DFT results

## Br2 Cl3 Na5 (Immm, No. 71), using the Ag5Cl3Br2 cell parameters
PBEsol results
hole effective mass mh* harmonically averaged over directions: 1.144 m0

## Mg2CdCaS4 (Cm)
PBEsol results
average volume per atom: 24.9 Å3/atom

## O4 Pb1 Sn3, two-dimensional structure
BLYP+SOC results
remark: doubtful
electron affinity χ: 2.64 eV

## Ge5 Si4 Sn1 (I-4, No. 82), +1% [001] uniaxial strain
GLLB-SC results
calculated VBM–CBM gap: 0.87 eV

## cubic perovskite cesium magnesium fluoride, -1.5% [111] uniaxial strain
PBEsol results
conduction-band effective mass: 0.43 m0

## Mo1 N2 Ti1 (P3m1, No. 156)
PET-OMat-S (machine-learned potential) results
remark: without LO-TO splitting
highest-frequency Γ mode without LO–TO splitting: 565 cm⁻¹

## CaCl2-type CaBr2 (Pnnm), +0.5% uniaxial strain along [010]
PBEsol results
a-axis length: 6.485 Å
lattice constant b: 6.885 Å
lattice constant c: 4.296 Å
theoretical density: 3.461 g cm⁻³
mean nearest-neighbour distance: 2.870 Å
smallest first-neighbour distance of calcium: 2.870 Å
observed: CaBr2 (Pnnm): a = 6.584, b = 6.871, c = 4.342 Å (diffraction, on the paper's own axes); unstrained CaBr2 (Pnnm): density 3.353 g/cm³ (given as specific gravity)

## Fe2 La1 P2 (I4/mmm, No. 139), biaxial ε∥ = -1.6%, (001) plane
r2SCAN results
DOS near EF (about ±0.2 eV): 0.744 states/eV per atom

## WNb6 (Fmmm)
PBEsol results
first-shell W bond distance (max.): 2.791 Å

## Hg1 Mg1 S2 (R3m, No. 160)
PET-OMAD-S (machine-learned potential) results
remark: without LO-TO splitting
highest-frequency Γ mode without LO–TO splitting: 327 cm⁻¹

## Al3 C4 Zr2 (P63/mmc, No. 194), biaxial ε∥ = +1%, (11-20) plane
PBE results
out-of-plane strain normal to (11-20): -0.482 %

## Cd1 Co1 O3 (P4/mmm, No. 123), under an applied pressure of 6 GPa
PBEsol results
DOS near EF (about ±0.2 eV): 0.621 states/eV per atom
spin polarization ratio near the Fermi energy: -74.47 %
maximum local spin moment: 1.643 Bohr magnetons

## Fe2 Ni1 (P-3m1, No. 164)
MACE-MPA-0 (machine-learned potential) results
average volume per atom: 11.7 Å3/atom

## Ca1 Co4 Mn3 O12 (Im-3, No. 204)
PBE+U results
total magnetic moment per atom: 0.95 μB per atom

## Bi2 Fe1 O6 Ru1 (R3, No. 146), biaxial ε∥ = -0.5%, (0001) plane
PBEsol results
remark: doubtful
DOS near EF (about ±0.2 eV): 0.675 states/eV per atom
spin polarization ratio near the Fermi energy: 22.94 %

## Ga1 La2 Li2 Si2 (Cmc21, No. 36)
PBEsol results
theoretical density: 4.710 g cm⁻³
mean nearest-neighbour distance: 2.725 Å
a-axis length: 4.418 Å
lattice constant b: 19.01 Å
lattice constant c: 7.010 Å
mean bond length between the Ga site and its 3 nearest neighbours: 2.513 Å